sodium (Na) (Im-3m, No. 229) by r²SCAN → atomic volume 37.7 Å³ per atom [measured: volume = 39.49 Å³/atom (293 K, diffraction)]
BeZn3STe3 (R3m) by GGA-PBEsol → effective mass of electrons 0.16 m₀